At the GW (G0W0@HSE06) level, Ba2YB2O6Cl (P21/m) shows a calculated maximum bandgap in the neighbourhood of the Fermi energy of 6.529 eV and a calculated occupied-unoccupied gap of 6.529 eV.
According to evGW0@r2SCAN, NaLiZnO2 (No. 156) has a calculated maximum bandgap in the neighbourhood of the Fermi energy of 3.777 eV and a calculated occupied-unoccupied gap of 3.777 eV.
At the DFT (r2SCAN) level, Pb7S5SeTe (No. 44) shows a calculated maximum bandgap in the neighbourhood of the Fermi energy of 0.503 eV and a calculated occupied-unoccupied gap of 0.503 eV.
At the hybrid DFT (HSE06) level, a Cl atom occupying a Se lattice site (next to 1 In and 3 Zn) in Zn3InAlSe6 (No. 146) (1 of 18 replaced) shows a calculated maximum bandgap in the neighbourhood of the Fermi energy of 1.376 eV, a calculated occupied-unoccupied gap of 0.434 eV, a net spin magnetic moment per cell of 1 μB and a largest single-site spin moment (m_max) of 0.251 μB.
At the hybrid DFT (HSE06) level, a Zn atom occupying a Mn lattice site (site 2 of 2) in Rb2Mn3O4 (No. 2) (1 of 12 replaced) (remark: not the ground state) shows a calculated maximum bandgap in the neighbourhood of the Fermi energy of 1.404 eV, a calculated occupied-unoccupied gap of 1.404 eV, a net spin magnetic moment per cell of 55 μB and a largest single-site spin moment (m_max) of 4.260 μB.
According to hybrid DFT (HSE06), a Na atom occupying a Ca lattice site in CaRhF6 (No. 148) (1 of 4 replaced) has a calculated maximum bandgap in the neighbourhood of the Fermi energy of 1.909 eV, a calculated occupied-unoccupied gap of 0.000 eV, a net spin magnetic moment per cell of 5 μB and a largest single-site spin moment (m_max) of 0.962 μB.
According to hybrid DFT (HSE06), a Cl atom occupying a F lattice site (5-fold site) in Fr4TlF5 (No. 79) (1 of 15 replaced) has a calculated maximum bandgap in the neighbourhood of the Fermi energy of 5.561 eV and a calculated occupied-unoccupied gap of 5.561 eV.
At the hybrid DFT (HSE06) level, Ag4CdGe2S7 (No. 9) shows a calculated maximum bandgap in the neighbourhood of the Fermi energy of 1.896 eV and a calculated occupied-unoccupied gap of 1.896 eV.
According to CAM-B3LYP, AgCu2PSe4 (No. 121) has a calculated maximum bandgap in the neighbourhood of the Fermi energy of 3.827 eV and a calculated occupied-unoccupied gap of 3.827 eV.
According to PBE0, SnSb4Se7 (No. 164) (remark: doubtful) has a calculated maximum bandgap in the neighbourhood of the Fermi energy of 0.835 eV and a calculated occupied-unoccupied gap of 0.835 eV.
According to DD-RSH-CAM, a Ca atom occupying a Mg lattice site in MgZn2S2Se (No. 8) (1 of 6 replaced) has a calculated maximum bandgap in the neighbourhood of the Fermi energy of 3.891 eV and a calculated occupied-unoccupied gap of 3.891 eV.
At the hybrid DFT (HSE06) level, H2Pb3O3I2 (No. 2) shows a calculated maximum bandgap in the neighbourhood of the Fermi energy of 3.178 eV and a calculated occupied-unoccupied gap of 3.178 eV.
According to hybrid DFT (HSE06), Pb5SnTe6 (No. 10) has a calculated maximum bandgap in the neighbourhood of the Fermi energy of 0.887 eV and a calculated occupied-unoccupied gap of 0.887 eV.
According to DFT (r2SCAN), an Al atom occupying a Zn lattice site (site 2 of 4) in Hg2Zn4S3Se3 (No. 1) (1 of 8 replaced) has a calculated maximum bandgap in the neighbourhood of the Fermi energy of 0.782 eV and a calculated occupied-unoccupied gap of 0.000 eV.
According to DFT (r2SCAN), a Sn atom occupying an In lattice site in TlSe-type thallium indium ditelluride (x_Sn = 12.5%) has a calculated maximum bandgap in the neighbourhood of the Fermi energy of 0.317 eV and a calculated occupied-unoccupied gap of 0.000 eV. Measurements on undoped TlInTe2 (I4/mcm) find a band gap of 0.86 eV (indirect).
According to SG4, BaGe2 (Pnma) has a calculated maximum bandgap in the neighbourhood of the Fermi energy of 0.546 eV and a calculated occupied-unoccupied gap of 0.546 eV. As measured, it has a band gap of 1.0 eV (orthorhombic).
According to hybrid DFT (HSE06), LaScB2O6 (No. 148) has a calculated maximum bandgap in the neighbourhood of the Fermi energy of 6.660 eV and a calculated occupied-unoccupied gap of 6.660 eV.
At the DFT (r2SCAN) level, a neutral Cd-on-Te antisite defect (site 1 of 5) in MgCd5STe5 (No. 156) (36 atoms per supercell) (remark: doubtful: the moment doesn't fit the electron count, so bands are partly filled on this k-mesh) shows a calculated maximum bandgap in the neighbourhood of the Fermi energy of 0.745 eV and a calculated occupied-unoccupied gap of 0.000 eV.
At the hybrid DFT (HSE06) level, a S atom occupying a Se lattice site in ordered Mg0.25Cd0.25Zn0.5Se (No. 121) (1 of 16 replaced) shows a calculated maximum bandgap in the neighbourhood of the Fermi energy of 2.429 eV and a calculated occupied-unoccupied gap of 2.429 eV.
According to r2SCAN+rVV10, a Ge atom occupying a C lattice site (site 1 of 2) in Na2Ca2C3O9 (No. 38) (1 of 6 replaced) has a calculated maximum bandgap in the neighbourhood of the Fermi energy of 3.899 eV and a calculated occupied-unoccupied gap of 3.899 eV. Experiment gives undoped Na2Ca2C3O9 (Amm2) an optical gap of 6.05 eV (powder, UV cutoff edge in diffuse reflectance).
At the RS-DDH level, KLiPdCl6 (No. 149) shows a calculated maximum bandgap in the neighbourhood of the Fermi energy of 4.109 eV and a calculated occupied-unoccupied gap of 4.109 eV.
At the hybrid DFT (HSE06) level, Zr2TiGeO8 (C222) shows a calculated maximum bandgap in the neighbourhood of the Fermi energy of 4.498 eV and a calculated occupied-unoccupied gap of 4.498 eV.
According to HSE06+D3, Sb2AsS2 (C2/m) has a calculated maximum bandgap in the neighbourhood of the Fermi energy of 0.645 eV and a calculated occupied-unoccupied gap of 0.645 eV.
According to hybrid DFT (HSE06), a neutral I-on-Mg antisite defect (site 1 of 2) in Mg2AgO6I (No. 146) (40 atoms per supercell) has a calculated maximum bandgap in the neighbourhood of the Fermi energy of 1.741 eV, a calculated occupied-unoccupied gap of 1.186 eV, a net spin magnetic moment per cell of 1 μB and a largest single-site spin moment (m_max) of 0.252 μB.
According to hybrid DFT (HSE06), a Se atom occupying an Al lattice site in zinc aluminate spinel (1 of 16 replaced) has a calculated maximum bandgap in the neighbourhood of the Fermi energy of 2.765 eV, a calculated occupied-unoccupied gap of 0.715 eV, a net spin magnetic moment per cell of 1 μB and a largest single-site spin moment (m_max) of 0.436 μB.
At the TASK level, SrI2 (R-3m) shows a calculated maximum bandgap in the neighbourhood of the Fermi energy of 5.680 eV and a calculated occupied-unoccupied gap of 5.680 eV.
According to HSE06+D3(BJ), Bi substituting for S (site 3 of 4) in Hf3PtS8 (C2/m) (1 in 24) (remark: doubtful: a hybrid seldom loses a moment, so this one has probably kept a false state from its start) has a calculated maximum bandgap in the neighbourhood of the Fermi energy of 0.531 eV, a calculated occupied-unoccupied gap of 0.000 eV, a net spin magnetic moment per cell of 0.000 μB and a largest single-site spin moment (m_max) of 0.000 μB.
At the DD-r2SCANH level, a neutral Sr-site vacancy in SrGe2O5 (No. 2) (48 atoms per supercell) (remark: doubtful: a hybrid seldom loses a moment, so this one has probably kept a false state from its start) shows a calculated maximum bandgap in the neighbourhood of the Fermi energy of 3.231 eV, a calculated occupied-unoccupied gap of 3.231 eV, a net spin magnetic moment per cell of 0.000 μB and a largest single-site spin moment (m_max) of 0.823 μB.
At the hybrid DFT (HSE06) level, a neutral Cl-site vacancy in KAcCl4 (No. 123) (24 atoms per supercell) shows a calculated maximum bandgap in the neighbourhood of the Fermi energy of 4.388 eV, a calculated occupied-unoccupied gap of 1.078 eV, a net spin magnetic moment per cell of 1 μB and a largest single-site spin moment (m_max) of 0.078 μB.
At the TASK level, ordered Ga0.625Al0.375Te0.125Se0.875 (No. 156) shows a calculated maximum bandgap in the neighbourhood of the Fermi energy of 1.238 eV and a calculated occupied-unoccupied gap of 1.238 eV.
According to DFT-PBEsol, a neutral H interstitial in Ba2TlNbO6 (R-3) (30-atom cell) has a calculated maximum bandgap in the neighbourhood of the Fermi energy of 1.788 eV and a calculated occupied-unoccupied gap of 0.000 eV.
According to hybrid DFT (HSE06), a neutral O-site vacancy (site 2 of 3) in SrPbSn2O6 (No. 44) (30 atoms per supercell) has a calculated maximum bandgap in the neighbourhood of the Fermi energy of 1.733 eV and a calculated occupied-unoccupied gap of 1.733 eV.